DFT results

- SrZnO2 [Pnma], at 8 GPa: DD-r²SCANH calculated band gap Eg 5.22 eV; vs measured: SrZnO2 (Pnma): band gap 3.95 eV (nanostructure, optical absorption edge)
- Y3PtAl3Si2 [P-62m]: SevenNet-0 (machine-learned potential) single-crystal elastic constant C44 31.89 GPa, ν_VRH 0.371, longitudinal wave speed cL in a polycrystal 4.564 km/s, vt (polycrystal) 2.064 km/s, θD from elastic constants 257.0 K
- Bi4O7 [P-1], -2% biaxial strain in the (001) plane: HSE06 hybrid DFT calculated minimum direct energy gap 2.316 eV; vs measured: unstrained Bi4O7 (P-1): band gap 1.82 eV (powder, UV-vis diffuse reflectance)
- BaIrNiCu [R3m]: BLYP ΔEf -0.28 eV atom⁻¹
- Eu2FeH6 [Fm-3m], -0.5% biaxial strain in the (001) plane: HSE06 hybrid DFT magnetization M 1.56 μB/atom
- SiGe [Imm2], -0.8% biaxial strain in the (001) plane: Tersoff (force field) lowest q = 0 optical phonon frequency ν_opt (minus sign if imaginary) 183.6 cm^-1
- CoNi2Pt3Cu6 [C2/m]: HSE06 hybrid DFT magnetization M 0.33 μB/atom
- TlGaAlP3 [P3m1]: M06-2X calculated band gap Eg 3.71 eV
- V3Al [Pm-3n], +1.5% uniaxial strain along [110], other dimensions held: MACE-MPA-0 (machine-learned potential) lowest q = 0 optical phonon frequency ν_opt (minus sign if imaginary) 62.92 cm^-1
- V3B2 [P4/mbm]: DFT-LDA calculated band gap Eg 0.00 eV; vs measured: band gap 0 eV (metallic, no gap)
- AgCu2AlS4 [I-42m]: r2SCAN meta-GGA electrical resistivity at 300 K 63.8 μΩ-cm
- ScInN2 [Pmmn], at 6 GPa: PET-OMAD-S (machine-learned potential) volume per atom 11.5 Å^3/atom